Simulation summary

LDA predicts that GGG (Gd₃Ga₅O₁₂) has an incompressibility of 182 GPa. Measurements on it find a bulk modulus of 168 GPa (garnet, single crystal, from measured elastic constants, Brillouin scattering).

HSE06 gives europium iron garnet (Eu₃Fe₅O₁₂) an incompressibility of 159 GPa. In experiments on it, the bulk modulus is 155 GPa (garnet, single crystal, 298 K, from single-crystal stiffnesses).

vdW-DF2 gives LaRu4P12 (space group Im-3) an incompressibility of 122 GPa. As measured, it has a bulk modulus of 172 GPa (powder, high-pressure synchrotron XRD).

rVV10 gives TiNi austenite an incompressibility of 162 GPa. When TiNi (Pm-3m) is measured, the bulk modulus is 140 GPa (B2).